[DFT-LDA] Heusler YPd2Sb, compare: mixture: volume V calculated within the local density approximation (LDA) = 18.39 Å³/atom, energy of formation ΔE_f (DFT-LDA) = -0.885 eV per atom
[DFT-LDA] PdAl12 [Cmmm], compare: mixture: volume V calculated within the local density approximation (LDA) = 16.10 Å³/atom, energy of formation ΔE_f (DFT-LDA) = -0.128 eV per atom
[DFT-LDA] strontium cyanamide [I4/mcm], compare: structure: volume V calculated within the local density approximation (LDA) = 13.07 Å³/atom, energy of formation ΔE_f (DFT-LDA) = -1.013 eV per atom; vs observed: SrCN2 (R-3m): volume 17.12 Å³/atom (293 K, diffraction); SrCN2 (phase not stated): formation enthalpy -72.5 kcal/mol (298 K)
[DFT-LDA] AgCdInS3 [P1], compare: mixture: volume V calculated within the local density approximation (LDA) = 23.32 Å³/atom, energy of formation ΔE_f (DFT-LDA) = -0.490 eV per atom
[DFT-LDA] Y8N7 [Fm-3m], compare: mixture: volume V calculated within the local density approximation (LDA) = 15.02 Å³/atom, energy of formation ΔE_f (DFT-LDA) = -1.916 eV per atom
[DFT-LDA] Ni2ZrSn [Fm-3m], compare: mixture: volume V calculated within the local density approximation (LDA) = 14.68 Å³/atom, energy of formation ΔE_f (DFT-LDA) = -0.563 eV per atom; vs observed: volume 15.38 Å³/atom (diffraction)
[DFT-LDA] BaIn2Te4 [Cccm], compare: elements: volume V calculated within the local density approximation (LDA) = 35.22 Å³/atom, energy of formation ΔE_f (DFT-LDA) = -0.753 eV per atom
[DFT-LDA] Ta3N5 [Cmcm], compare: mixture: volume V calculated within the local density approximation (LDA) = 12.44 Å³/atom, energy of formation ΔE_f (DFT-LDA) = -1.346 eV per atom; vs observed: volume 12.73 Å³/atom (diffraction), formation enthalpy -849.8 kJ/mol (powder, high-temperature oxide melt drop solution calorimetry)
[DFT-LDA] rock salt nickel hydride, compare: elements: volume V calculated within the local density approximation (LDA) = 6.00 Å³/atom, energy of formation ΔE_f (DFT-LDA) = -0.219 eV per atom; vs observed: formation enthalpy -4.4 kJ/mol
[DFT-LDA] Au3P2 [R-3m], compare: mixture: volume V calculated within the local density approximation (LDA) = 18.66 Å³/atom, energy of formation ΔE_f (DFT-LDA) = -0.091 eV per atom
[DFT-LDA] BaNiSn3 [I4mm], compare: mixture: volume V calculated within the local density approximation (LDA) = 24.03 Å³/atom, energy of formation ΔE_f (DFT-LDA) = -0.558 eV per atom
[DFT-LDA] Ra5Sc4O11 [Cc], compare: mixture: volume V calculated within the local density approximation (LDA) = 16.90 Å³/atom, energy of formation ΔE_f (DFT-LDA) = -3.295 eV per atom
[DFT-LDA] Lu2Pd [I4/mmm], compare: structure: volume V calculated within the local density approximation (LDA) = 21.75 Å³/atom, energy of formation ΔE_f (DFT-LDA) = -0.558 eV per atom
[DFT-LDA] dichromium nitride [P-31m], compare: mixture: volume V calculated within the local density approximation (LDA) = 9.12 Å³/atom, energy of formation ΔE_f (DFT-LDA) = -0.682 eV per atom, LDA max. site moment = 0.00 Bohr magnetons; vs observed: volume 9.97 Å³/atom (diffraction), formation enthalpy -25.2 kcal/mol (298 K)
[DFT-LDA] TiRe4OsN2 [P-3m1], compare: mixture: volume V calculated within the local density approximation (LDA) = 11.74 Å³/atom, energy of formation ΔE_f (DFT-LDA) = -0.618 eV per atom
[DFT-LDA] YIr2Si2 [P4/nmm], compare: structure: volume V calculated within the local density approximation (LDA) = 16.05 Å³/atom, energy of formation ΔE_f (DFT-LDA) = -1.113 eV per atom; vs observed: volume 16.12 Å³/atom (293 K, diffraction)
[DFT-LDA] ZrPtGe [Pnma], compare: structure: volume V calculated within the local density approximation (LDA) = 16.44 Å³/atom, energy of formation ΔE_f (DFT-LDA) = -1.072 eV per atom; vs observed: volume 16.91 Å³/atom (295 K, diffraction)
[DFT-LDA] ordered W0.25Mo1.75N3 [Cm], compare: mixture: volume V calculated within the local density approximation (LDA) = 9.66 Å³/atom, energy of formation ΔE_f (DFT-LDA) = -0.817 eV per atom